Benchmark for CuRe2O8 (C2/m)

Net moment
- calculated, r2SCAN: 0.091 μB/atom
- calculated, r2SCAN+rVV10: 0 μB/atom
- experiment: 0.09091 μB (saturation moment per atom, powder, 2 K, VSM M-H curve to 9 T)